cubic double perovskite Sr2AlNbO6 was studied in SOGGA, where its formation energy equals -3.08 eV per atom.
Experiment gives unstrained GeO2 (P42/mnm) a static permittivity of 14.5 (single crystal, in the basal plane, infrared reflectance). argutite (GeO2) (+3% shear, axes [001] and [110]) was studied in r²SCAN+D3(BJ), where its static dielectric constant equals 12.7.
Experimentally, Co0.75Mn0.25 (alloy, Fm-3m) has a saturation moment per atom of 0.5 μB (magnetisation). Within OFR2, MnCo3 (Pm-3m, no. 221) is found to have a magnetic moment of 1.66 μB per atom.
In4GeS3 (I4/mmm, no. 139) (uniaxially strained by -1% along [100]) was studied in r²SCAN, where its volume equals 22.0 Å³ per atom.
Ti2CSi (Pmc21, no. 26) was studied in HSE, where its calculated band gap equals 0.00 eV.
Within PET-OMat-S (machine-learned potential), RuIrCu (P4/nmm, no. 129) is found to have a shear modulus (Hill average) of 124.8 GPa, a Young's modulus (Hill average) of 317.0 GPa, an elastic constant C11 of 463.8 GPa, an elastic constant C12 of 99.05 GPa, an elastic constant C13 of 169.9 GPa and an elastic constant C33 of 285.9 GPa.
Within GGA-PBEsol, Mn3Mo (Immm) (-0.8% biaxial strain in the (001) plane) is found to have a longest distance from Mo to its first shell of neighbours of 3.030 Å and a strain normal to the (001) plane of 0.819 %.
CdAs2 (I4122, no. 98) (uniaxially strained by -0.8% along [001]) was studied in GGA-PBEsol, where its energy relative to the unstrained cell equals 0.300 meV/atom and its uniaxial stress, positive in tension equals -0.488 GPa.
Measurements on unstrained Au (Fm-3m) find a plasma energy of 9.06 eV (Drude fit to measured dielectric function), a plasma energy of 9 eV and a plasma energy of 9 eV (approximate, Drude plasma energy). face-centered cubic Au (+3% strain along [001], no Poisson relaxation) was studied in OFR2, where its density of states within about 0.2 eV of the Fermi level equals 0.287 states/eV per atom, its mean Fermi velocity equals 13.48 10⁵ m/s, its Drude plasma energy (mean over directions) equals 8.857 eV, its Drude plasma energy (in the basal plane) equals 8.853 eV, its Drude plasma energy (along c) equals 8.864 eV and its resistivity times mean free path, ρλ (mean over directions) equals 8.557 10⁻¹⁶ Ω m².
Within GGA-PBEsol, Mg2Pb3S3Se2 (R-3m, no. 166) ((10-10) biaxial strain, ε∥ = +2%, ε⊥ = 0) (remark: without LO-TO splitting) is found to have a highest zone-center phonon of 284 cm⁻¹.
Mg2Al2Te4Se (P-3m1, no. 164) (uniaxially strained by +0.5% along [1-100]) was studied in vdW-DF2 (remark: without LO-TO splitting), where its highest zone-center phonon equals 368 cm⁻¹.
GaAlNP (P3m1, no. 156) was studied in GGA-PBEsol, where its elastic constant C44 equals 51.99 GPa, its Poisson's ratio (Hill average) equals 0.280, its Vickers hardness (empirical estimate) equals 8.904 GPa, its longitudinal speed of sound in a polycrystal equals 7.051 km/s, its transverse speed of sound in a polycrystal equals 3.896 km/s and its elastic Debye temperature equals 522.4 K.
Within GGA-PBEsol, ScAgGa (P-6m2) (+0.75% uniaxial strain along [1-100]) (remark: without LO-TO splitting) is found to have a highest zone-center phonon of 215 cm⁻¹.
delta-Al3Ni2 (uniaxially strained by -3% along [11-20]) was studied in GGA-PBEsol, where its density of states within about 0.2 eV of the Fermi level equals 0.261 states/eV per atom, its energy relative to the unstrained cell equals 8.408 meV/atom and its uniaxial stress, positive in tension equals -6.615 GPa.
Within rVV10, Tl2Ga2S3Te (P3m1) (at 1.5 GPa) (remark: doubtful: the gap is so narrow that the bands may be crossed or inverted) is found to have a calculated band gap of 0.14 eV.
Within LDA (VWN), SrZn2GaSi (I4mm, no. 107) is found to have a density of states within about 0.2 eV of the Fermi level of 0.242 states/eV per atom.
BaSrCdP2 (Cmc21, no. 36) was studied in HSE (remark: without LO-TO splitting), where its highest zone-center phonon equals 261 cm⁻¹.
Within SevenNet-0+D3(BJ) (machine-learned potential), PbCd3Se3S (Cm, no. 8) is found to have a bulk modulus of 39 GPa.
Within HSE, Au3Ag (Pmm2, no. 25) (remark: without LO-TO splitting) is found to have a highest zone-center phonon of 151 cm⁻¹.
BaGeSb (P-6m2, no. 187) was studied in r²SCAN, where its density equals 5.526 g/cm³, its mean distance to the nearest neighbour equals 3.112 Å, its lattice constant a equals 4.868 Å, its lattice constant c equals 4.857 Å and its mean distance from the Sb site to its 3 nearest neighbours equals 2.811 Å.
Within BEEF-vdW, Ti3Se5Te (P3m1, no. 156) is found to have a volume of 24.5 Å³ per atom.
Within r²SCAN, BaAgZn2Ga (Imm2, no. 44) (under an applied pressure of 1 GPa) is found to have a lattice constant a of 4.659 Å, a lattice constant b of 4.727 Å, a lattice constant c of 10.08 Å, a density of 6.669 g/cm³, a mean distance to the nearest neighbour of 2.766 Å and a shortest distance from Ag to its first shell of neighbours of 2.643 Å.
Zr3PdAu5Al3 (Imm2, no. 44) was studied in HSEsol+SOC, where its calculated band gap equals 0.00 eV.
Fe5Ni (P4/mmm, no. 123) (uniaxially strained by +1.5% along [001]) was studied in r²SCAN (remark: not the ground state), where its lattice constant a equals 2.462 Å, its lattice constant c equals 11.70 Å, its density equals 7.919 g/cm³, its mean distance to the nearest neighbour equals 2.462 Å, its shortest distance from Ni to its first shell of neighbours equals 2.462 Å and its longest distance from Ni to its first shell of neighbours equals 2.513 Å.
YSc2InN4 (Cmmm, no. 65) (under biaxial strain of +1% in the (001) plane) was studied in sX-LDA, where its calculated smallest direct gap equals 1.606 eV, its energy relative to the unstrained cell equals 3.175 meV/atom and its mean in-plane stress, positive in tension equals 4.481 GPa.
Within LDA, Co4Rh (I4/m, no. 87) ((001) biaxial strain, ε∥ = +2%, ε⊥ = 0) is found to have a density of states within about 0.2 eV of the Fermi level of 1.448 states/eV per atom, a spin polarisation near the Fermi level of -53.99 % and a largest spin moment on one atom of 1.720 μB.
In3Ga3Sb2P4 (Cm) was studied in B3PW91, where its calculated band gap equals 1.03 eV.
Ba2HfPtO6 (Fm-3m, no. 225) was studied in HSE, where its calculated band gap equals 3.41 eV.
Within GGA-PBEsol, HfMnRuRh (F-43m, no. 216) is found to have an elastic Debye temperature of 349.9 K.
Within PET-OMAD-S+D3(BJ) (machine-learned potential), ε-InSe (P-6m2) (+1.12% shear strain between [1-100] and [0001]) is found to have a lowest optical phonon at the zone centre (negative if imaginary) of 23.56 cm⁻¹.
Within r²SCAN+rVV10, V6ZnAu (Pm-3, no. 200) is found to have a magnetic moment of 0.39 μB per atom.
IrB (P63/mmc, no. 194) was studied in GGA-PBEsol, where its resistivity from phonons at 300 K (in the basal plane) equals 7.920 μΩ cm, its resistivity from phonons at 300 K (along c) equals 6.544 μΩ cm, its electron-phonon coupling constant λ equals 0.159 and its electrons' mean free path at 300 K equals 33.83 nm.